First-principles data

Crystal	Symmetry	Theory	Cell volume per atom [Å³ per atom]	expt.
EuF2	Fm-3m	optB88-vdW	16	volume = 16.23 Å³/atom (diffraction)